DFT results

According to LDA, Co₃Ga₂Ge (Cmmm) (+1.2% shear strain between [100] and [001]) has a magnetic moment of 0.25 μ_B/atom.

At the r2SCAN level, TaNbZn2 (P4/mmm) shows a mass density of 10.63 g/cm^3, an average nearest-neighbor distance of 2.811 angstrom, a lattice parameter a of 4.000 angstrom, a c-axis length of 3.950 angstrom and a ⟨d_NN⟩ (Zn site, 12-fold coordination) of 2.817 angstrom.

At the PBEsol level, Cs2Ca2AsP (P4mm) shows a volume of 34.7 Å3/atom.

At the LDA level, AlAsGa₄N₄ (I4̄m2) (at 20 GPa) shows a volume of 11.5 Å3/atom.

According to PBEsol, Al₅AsP₄ (I4̄m2) (-3.6% uniaxial strain along [100], other dimensions held) has an energy difference ΔE with respect to the unstrained lattice of 13.69 meV per atom and a uniaxial normal stress (compression negative) of -5.885 GPa.

According to MACE-MPA-0 (machine-learned potential), LaZr₃ (Pmm2) has an incompressibility of 63 GPa.

At the HISS level, AgBS2 (C2/m) (on the lattice of AgBSe2) shows a computed electronic band gap of 0.00 eV.

According to MACE-MPA-0 (machine-learned potential), MgZrCo4 (F-43m) (remark: without LO-TO splitting) has a highest phonon wavenumber at q = 0 (without LO–TO splitting) of 272 cm-1.

According to PBEsol, C₂GaNiW₄ (P6̄m2) (remark: without LO-TO splitting) has a highest phonon wavenumber at q = 0 (without LO–TO splitting) of 675 cm-1.

At the PBEsol level, CdSeTeZn (R3m) shows a highest Γ-point phonon frequency of the simulation cell of 189.8 cm-1.

At the HISS level, MoPt₂W (Pmmm) (on the lattice of WMoRh2) shows a near-Fermi-level density of states (DOS, window half-width ≈ 0.2 eV) of 0.654 states/eV per atom.

According to MACE-MPA-0 (machine-learned potential), CuAu-ordered copper indium sulfide (P4̄m2) (+1% biaxial strain in the (100) plane) has a volume of 22.2 Å3/atom. Experimentally, unstrained CuInS2 (I-42d) has a volume of 21.20 Å³/atom (diffraction).

At the r2SCAN level, BiMgO₃ (R3̄) (-1% biaxial strain in the (10-10) plane) shows a computed electronic band gap of 1.27 eV.

According to MS-B86bl, barium magnesium fluoride (Cmcm) (remark: doubtful: it includes the strain energy of another functional's geometry) has an E_form of -3.57 eV/atom.

At the optB88-vdW level, MgO₂Zn (P4/nmm) shows a volume of 9.9 Å3/atom.

At the PET-OMat-S (machine-learned potential) level, LaNiSiZn (R3m) shows an incompressibility of 81 GPa.